DFT (r2SCAN) predicts that LiPb3 (space group I4/mmm) has a ΔHf of -0.1 eV/atom.

DFT (r2SCAN) predicts that a (102) slab of MgCdSn2P4 (space group I-4) has a γ_surf of 0.8 J/m^2.

DFT (r2SCAN) gives Rh3PtH (space group Pm-3m) a ρ_calc of 14.18 g/cm3, an energy relative to competing phases of 53 meV atom⁻¹, a cohesive energy of 4.82 eV/atom and a D(EF) of 1.35 per eV per atom.

DFT (r2SCAN) gives Mg2Ga2O5 (space group Pbcm) a ΔHf of -2.4 eV/atom.

DFT (r2SCAN) gives ScMnGe (space group P-62m) a ρ_calc of 5.53 g/cm3, an energy relative to competing phases of -48 meV atom⁻¹, a cohesive energy of 4.39 eV/atom and a D(EF) of 0.61 per eV per atom.

r2SCAN+rVV10 gives Zn3Bi4Sb2 (space group P-1) a mean atomic volume of 28 Å³/atom.

DFT (r2SCAN) gives the (112) surface of SrMgSn (space group Pnma) a γ_surf of 0.7 J/m^2.

DFT (r2SCAN) predicts that ThCu5Al7 (space group Imm2) has a bulk modulus of 122 GPa.

DFT (r2SCAN) gives a (103) slab of Ta2W (space group I4/mmm) a WF of 4.9 eV.

DFT (r2SCAN) gives 4H-BaRhO3 a bulk modulus of 123 GPa.

the study of adsorption in HSE06 (starting from r2SCAN's structures) gives a (101) slab of K3Au5In (space group Imma) a HSE06 ΔE_ads(H) of -0.54 eV.

r2SCAN+rVV10 predicts that Tl6SnBr8 (space group Fm-3m) has a ΔHf of -0.9 eV/atom.

r2SCAN+rVV10 gives the (111) surface of ZrCuSiAs (space group P4/nmm) a WF of 4.4 eV.

the study of a defect in HSE06 (in r2SCAN+rVV10's lattice) gives a tantalum-for-zirconium substitution in ZrSe2 (space group P-3m1) an EC − ED (HSE06) of 0.22 eV and a depth of the deepest CTL from the closest band edge (HSE06 hybrid functional) of 0.22 eV.

DFT (r2SCAN) gives Mn3Au11 (space group C2/m) a shear modulus G of 34 GPa and an elastic modulus of 93 GPa.

DFT (r2SCAN) predicts that a (021) slab of La2Pd3Al2 (space group Cmcm) has a γ_surf of 1.2 J/m^2.

DFT (r2SCAN) predicts that a (121) slab of MgCuZn (space group Imma) has a WF of 4.1 eV.

DFT (r2SCAN) gives the (100) surface of Fe7Ge3 (space group C2/m) a meta-GGA (r2SCAN) adsorption energy for *O of -0.253 eV.

hybrid DFT (HSE06) predicts that RhSnTe (space group Pbca) has a calculated minimum direct band gap of 0.41 eV and a calculated band-gap energy (incl. SOC) of 0.30 eV.

r2SCAN+rVV10 gives ilmenite-type MgGeO3 a bulk modulus of 192 GPa. When MgGeO3 (R-3) is measured, the bulk modulus is 195 GPa (ilmenite, powder, isothermal, diamond anvil cell XRD).

r2SCAN+rVV10 gives Lu3Pd4 (space group R-3) a ΔHf of -1.0 eV/atom.

DFT (r2SCAN) predicts that FeCo5Ga4 (space group P4/mmm) has a net magnetic moment μ of 0.5 μB per atom.

the study of adsorption in BEEF-vdW (on RPBE's structures) gives the (100) surface of ThIr2 (space group Fd-3m) a BEEF-vdW ensemble uncertainty in the O adsorption energy of 0.53 eV, a BEEF-vdW ensemble standard deviation of the CO adsorption energy of 0.19 eV and a BEEF-vdW ensemble uncertainty in the adsorption energy difference between O and CO of 0.49 eV.

r2SCAN+rVV10 predicts that a (20-1) slab of Ag2ZnSnTeS3 (space group Cm) (remark: may be polar) has a γ_surf of 0.5 J/m^2.

the study of doping limits (r2SCAN, against HSE06's band edges) predicts that beta-OsP4 has an n-type doping limit below the CBM of -0.22 eV and a VBM-referenced Fermi energy at the hole-doping limit of -0.29 eV.

DFT (r2SCAN) predicts that Nd2PtSi2 (space group C2/m) (remark: 4f moments left out) has a net magnetic moment μ of 0.0 μB per atom.

r2SCAN+rVV10 gives Ta2GaC MAX phase (space group P6_3/mmc) a net magnetic moment μ of 0.0 μB per atom.

DFT (r2SCAN) predicts that a (10-11) slab of CeCuIn (space group P-62m) has a γ_surf of 1.1 J/m^2.

r2SCAN+rVV10 gives MgHg2Te3 (space group Cc) a ρ_calc of 6.52 g/cm3, an energy relative to competing phases of 13 meV atom⁻¹ and a cohesive energy of 2.22 eV/atom.

optB86b-vdW predicts that Td-WTe2 has a surface energy weighted by Wulff facet area fractions of 0.40 J/m^2, a Wulff area ratio A_{hkl}/A_total for the dominant form of 63 %, a flatness of the Wulff construction of 3.63, a particle elongation (Gibbs–Wulff construction) of 1.1, a sphericity (Wulff construction) of 0.70 and a formation energy of a 5 nm nanoparticle of 0.036 eV/atom.

DFT (r2SCAN) gives KAsO3 (space group P2_12_12_1) a mean atomic volume of 18 Å³/atom. Experimentally, KAsO3 (P21/c) has a volume of 17.18 Å³/atom (100 K, diffraction).

r2SCANh predicts that Mg4Ti5GeO16 (space group Cm) has a net magnetic moment μ of 0.0 μB per atom.